Computed values

Within PET-OMat-S (machine-learned potential), SnSi5C4Ge2 (P3m1) is found to have a Voigt–Reuss–Hill shear modulus of 61.79 GPa, a Young's modulus (Voigt–Reuss–Hill average) of 158.2 GPa, a C11 of 189.6 GPa, a C12 of 61.60 GPa, a C13 of 83.00 GPa and a C33 of 267.3 GPa.
In3PAs2 (P3m1) was studied in DFT (PBEsol) (remark: without LO-TO splitting), where its highest phonon wavenumber at q = 0 (without LO–TO splitting) equals 305 cm⁻¹.
Within PBE+D3(BJ), Ag7In3 (P3m1, No. 156) (-2.25% biaxial strain in (0001), no Poisson relaxation) is found to have an average nearest-neighbor distance of 2.882 angstrom, a shortest bond length from In to its first coordination sphere of 2.924 angstrom and a first-shell In bond distance (max.) of 3.036 angstrom.
Within DFT (PBE), C2SiTi (Cm, No. 8) (pressure: 4 GPa) (remark: doubtful) is found to have a CBM effective mass of 1.62 m_e.
Al3As2P (P3m1, No. 156) (biaxially strained by +1% in the (0001) plane) was studied in DFT (PBEsol), where its total (electronic + ionic) dielectric constant equals 11.
cubic boron arsenide (F-43m, No. 216) was studied in PET-OMat-S (machine-learned potential), where its V/N equals 14 A^3/atom. As measured, BAs (F-43m) has a volume of 13.63 Å³/atom (diffraction).
Within GFN1-xTB (tight binding), ordered Ta0.25Nb0.75S2 (P2/m, No. 10) (biaxially strained by -1.5% in the (001) plane) (remark: doubtful: this method may have relaxed the cell to another structure than the given one) is found to have a V/N of 16 A^3/atom.
magnesium phosphide (P-3m1, No. 164) was studied in PET-MAD-S 1.6 (machine-learned potential) (remark: without LO-TO splitting), where its highest phonon wavenumber at q = 0 (without LO–TO splitting) equals 346 cm⁻¹.